Calculated properties

| Formula | Symmetry | Case | experimental value | Functional | Remark | Result |
|---|---|---|---|---|---|---|
| EuMn2Bi2 | P-3m1 | - | - | SOGGA | not the ground state | magnetic moment 3.1 μB/atom |
| Sr6CuN | C2/m | at the lattice parameters of Sr6AuN | - | r2SCAN+D3(BJ) | - | density of states within about 0.2 eV of the Fermi level 0.717 states/eV per atom |
| AlB3N4 | P-43m | uniaxial strain ∥ [110]: -0.5% | - | GFN1-xTB (tight binding) | - | volume 7 Å³/atom |
| HZO (HfZrO4) | Pc | -1% isotropic strain within the (001) plane | - | PBEsol | without LO-TO splitting | highest zone-center phonon 730 cm-1 |
| ScTaO4 | P21/c | - | - | PBEsol | - | static dielectric constant 61 |
| HfSSe | Pnma | - | - | PBEsol | - | formation energy -1.4 eV/atom |
| K2MgGeCl6 | R-3 | - | - | HSE06 | without LO-TO splitting | highest zone-center phonon 270 cm-1 |
| Ca8N4Se | F-43m | - | - | PBEsol | - | hole mass (harmonic mean over directions) 0.981 m_e; shear modulus (Hill average) 11.35 GPa; Young's modulus (Hill average) 31.75 GPa; elastic constant C11 58.18 GPa; elastic constant C12 49.66 GPa; elastic constant C44 21.32 GPa |
| KTaN2 | I-42d | - | KTaN2 (Pbca): band gap 2.5 eV (powder, diffuse reflectance) | HISS | - | theoretical smallest direct gap 4.234 eV |
| In4Ga3AlP8 | P-4m2 | - | - | PET-OMat-S (machine-learned potential) | - | volume 24 Å³/atom |
| RuRh3Al4 | Pmmm | - | - | OFR2 | - | formation energy -1.0 eV/atom |
| In3TeS2 | C2/m | - | - | rVV10 | doubtful: the gap is so narrow that the bands may be inverted | hole mass (harmonic mean over directions) 0.089 m_e |